formula  symmetry  case  method  calculated VBM–CBM gap [eV]  experimental value
Sr2ZnN2  I4/mmm  -  HSE06  1.69  -
Tl2BaPbTe4  I-42m  -  r2SCAN+rVV10  0.00  -
ordered Cs0.5Na0.5H  P4/nmm  -  an optimally tuned hybrid with spin-orbit coupling  5.26  -
Tl2PdBr5Cl  Cm  -  HSE06  1.26  -
Ba2MgF6  I4/mmm  -  HSE06  9.08  -
Li2PtO4H4(OH)2  C2  -  HSE06  4.10  -
CuSbF6  R-3  -  HSE06  0.79  -
YAsP4  P2_1/m  -  r²SCAN  0.44  -
NaF2  Immm  -  HSE06  3.64  -
BaP6Te  P2_1/m  -  HSE06  1.95  -
HgCl  P2_1/c  -  r2SCAN+rVV10  2.96  HgCl (I4/mmm): band gap = 3.5 eV
NaY(CO3)2  R3m  -  HSE06  5.64  -
Ta4W5Sn  R-3m  -  r²SCAN  0.00  -
ZrIrSn  P-62c  -  HSE06  0.00  -
Ca2CuO3  Immm  -  PBEsol  0.15  band gap = 1.7 eV (electron spectroscopy)
ReMnB  Pnma  treated as non-magnetic  PBE  0.00  -
Li7Mg2F11  P1  -  TASK  11.99  -
CsTlHgF6  P312  -  HSE06  4.30  -
Gd2NiGe2  C2/m  -  r²SCAN  0.00  -
BaHf2NbN5  Immm  -  r²SCAN  0.08  -
Na2BaP4O12  P4/nbm  -  DD-r2SCANH with spin-orbit coupling  9.89  -
Sr3BiI3  R-3c  -  HSE06  1.07  -
Sr4Bi2O  I4/mmm  -  HSE06  1.44  -
Li2SnO3  C2/m  -  r2SCAN+rVV10  4.13  -